DFT results

Task: estimate the GGA-PBEsol result for ScCd3AlO6 in R3m.
Answer: computed lowest direct bandgap 0.695 eV

Q: What does HSE give for Li3Y3Pd2PtSi3 in No. 44?
A: The computed lowest direct bandgap is 1.122 eV.

Task: estimate the HISS result for the calcium lead hydride Ca3PbH2 in No. 63.
Answer: computed lowest direct bandgap 0.675 eV, isotropic shear modulus μ (Hill approximation) 27.43 GPa, VRH Young's modulus 65.74 GPa, νH 0.198, longitudinal sound velocity vl (polycrystalline) 4.235 km/s and speed of sound (shear waves, polycrystal) 2.598 km/s

Q: What does HSE06+D3(BJ) give for ordered TaSe0.25S2.75 in No. 6 (biaxially strained by -2% in the (010) plane)?
A: The computed lowest direct bandgap is 0.787 eV.

Q: What does B3PW91 give for the silver indium aluminum selenide Ag3InAl2Se6 in No. 82 (under an applied pressure of 2 GPa)?
A: The computed lowest direct bandgap is 2.096 eV.

Task: estimate the HSE result for Ru2GeSi in P21.
Answer: computed lowest direct bandgap 0.786 eV
As measured, RuSi0.5Ge0.5 (alloy, P213) has a band gap of 0.2 eV (electrical transport).

Task: estimate the evGW0@r2SCAN result for C10H10Br4N2Pt in No. 12.
Answer: computed lowest direct bandgap 2.872 eV

Q: What does HSE give for ordered Cd0.25Hg0.75S in No. 160 (+2.4% [11-20] uniaxial strain)?
A: The computed lowest direct bandgap is 0.634 eV.